Q: What does TPSSh give for BaSrAl$_4$S$_8$ in C222, no. 21 (ε$_{biax}$ = -2% in the (100) plane)?
A: The theoretical smallest direct gap is 4.743 eV.

Task: estimate the DD-r2SCANH result for SrCa$_2$MoN$_4$ in Pmn2$_1$, no. 31 (8 GPa).
Answer: theoretical smallest direct gap 4.171 eV

Task: estimate the GW (G0W0 from r2SCAN) result for As4S5 in P21/m.
Answer: theoretical smallest direct gap 3.436 eV

Q: What does r2SCAN give for Cs2CrClBr5 in I4mm (-2.4% biaxial strain in the (001) plane)?
A: The magnetic moment is 0.2 μB/atom.

Q: What does SevenNet-l3i5+D3(BJ) (machine-learned potential) give for SnS$_2$ in R$\bar{3}$m, no. 166 (2 GPa)?
A: The volume is 22 Å³/atom.

Q: What does r2SCAN give for Fe$_2$Ni$_{12}$GaGe in I4/mmm, no. 139?
A: The magnetic moment is 0.8 μB/atom.

Q: What does HSEsol give for Ba2CdSeO6 in Fm-3m?
A: The volume is 13 Å³/atom.

Q: What does PET-OMat-S (machine-learned potential) give for Fe$_2$Ni$_7$ in P$\bar{6}$2m, no. 189 (+2.4% (10$\bar{1}$0) biaxial strain, out-of-plane dimension fixed)?
A: The energy relative to the unstrained cell is 15.97 meV/atom and the mean in-plane stress, positive in tension is 9.073 GPa.

Task: estimate the PBEsol+D3(BJ) result for SbCl$_5$ in P6$_3$/mmc, no. 194.
Answer: theoretical smallest direct gap 1.660 eV

Q: What does PBEsol give for MgSc$_3$O in Cmmm, no. 65?
A: The formation energy is -1.3 eV/atom.

Task: estimate the v2-sregTM result for ScV$_2$Ga$_4$ in I4/mmm, no. 139.
Answer: density of states within about 0.2 eV of the Fermi level 0.496 states/eV per atom

Task: estimate the PET-OMAD-S (machine-learned potential) result for ZrTiAs$_2$Se$_2$ in C2/m, no. 12.
Answer: volume 19 Å³/atom

Task: estimate the MVS result for OsO$_4$ in I$\bar{4}$2m, no. 121 (1 GPa).
Answer: electron effective mass 1.91 m_e

Task: estimate the GFN1-xTB (tight binding) result for Cu$_6$Sn in R$\bar{3}$m, no. 166.
Answer: volume 14 Å³/atom

Q: What does HSE06 give for Sr$_2$PdAuIn$_4$ in Amm2, no. 38?
A: The theoretical band gap is 0.0 eV.

Task: estimate the PBEsol+SOC result for Mn$_2$Fe$_3$Al$_4$ in P$\bar{3}$m1, no. 164 (8 GPa).
Answer: magnetic moment 0.7 μB/atom

Task: estimate the N12 result for Al$_4$As$_3$Sb in R3m, no. 160.
Answer: volume 24 Å³/atom

Q: What does PBEsol give for LaYScAlO$_6$ in R3, no. 146 (+1.6% (0001) biaxial strain, out-of-plane dimension fixed)?
A: The mean distance to the nearest neighbour is 2.030 Å, the shortest distance from Al to its first shell of neighbours is 1.928 Å and the longest distance from Al to its first shell of neighbours is 1.949 Å.

Task: estimate the PET-OMat-S (machine-learned potential) result for wurtzite InP (ε$_{biax}$ = -1.6% in the (10$\bar{1}$0) plane).
Answer: volume 26 Å³/atom
Experiment gives unstrained InP (F-43m) a volume of 25.03 Å³/atom (diffraction).

Task: estimate the r2SCAN result for TiNb$_5$NiPt in Pmm2, no. 25 (ε$_{biax}$ = -1.5% in the (100) plane).
Answer: longest distance from Pt to its first shell of neighbours 2.883 Å and strain normal to the (100) plane 0.927 %

Task: estimate the r2SCAN result for In$_6$N$_4$PAs in P3m1, no. 156 (2 GPa).
Answer: volume 19 Å³/atom

Task: estimate the HSE06+D3(BJ) result for C$_4$H$_4$BI$_3$N$_2$ in P$\bar{1}$, no. 2 (remark: doubtful: it includes the strain energy of another functional's geometry).
Answer: formation energy -0.2 eV/atom

Task: estimate the PBEsol result for LiAg$_2$TaSe$_4$ in I$\bar{4}$, no. 82 (remark: doubtful).
Answer: electron effective mass 0.78 m_e

Task: estimate the AM05 result for NiPd$_3$InBi in P3m1, no. 156.
Answer: density of states within about 0.2 eV of the Fermi level 0.585 states/eV per atom

Q: What does PBEsol give for Nb$_3$Ag in Pm$\bar{3}$n, no. 223?
A: The Poisson's ratio (Hill average) is 0.355, the longitudinal speed of sound in a polycrystal is 5.292 km/s, the transverse speed of sound in a polycrystal is 2.508 km/s and the elastic Debye temperature is 324.4 K.

Task: estimate the BEEF-vdW result for Hf4Ni3 in P6/mmm.
Answer: volume 17 Å³/atom

Q: What does PBE0 give for SrTa2O6 in C2/m (+0.5% biaxial strain in the (100) plane)?
A: The theoretical smallest direct gap is 6.482 eV.
Experimentally, unstrained SrTa2O6 (orthorhombic, Pnma) has a band gap of 4.4 eV.

Q: What does PET-MAD-S 1.6 (machine-learned potential) give for LiTaF6 in P42/mcm?
A: The shear modulus (Hill average) is 11.70 GPa, the Young's modulus (Hill average) is 31.67 GPa, the elastic constant C11 is 80.33 GPa, the elastic constant C12 is 20.72 GPa, the elastic constant C13 is 17.46 GPa and the elastic constant C33 is 57.51 GPa.

Task: estimate the PBEsol result for CuGeF4 in C2/c.
Answer: formation energy -1.7 eV/atom

Task: estimate the PET-OMat-S (machine-learned potential) result for MnFe$_2$Si$_3$ in Cmmm, no. 65.
Answer: formation energy -0.3 eV/atom

Q: What does SevenNet-0 (machine-learned potential) give for Co$_4$PtNi in Pmm2, no. 25?
A: The volume is 12 Å³/atom.

Task: estimate the PET-OMat-S+D3(BJ) (machine-learned potential) result for CdGa$_2$SiAs$_4$ in I$\bar{4}$2m, no. 121.
Answer: elastic constant C44 43.83 GPa, Poisson's ratio (Hill average) 0.279, longitudinal speed of sound in a polycrystal 4.626 km/s, transverse speed of sound in a polycrystal 2.562 km/s and elastic Debye temperature 297.0 K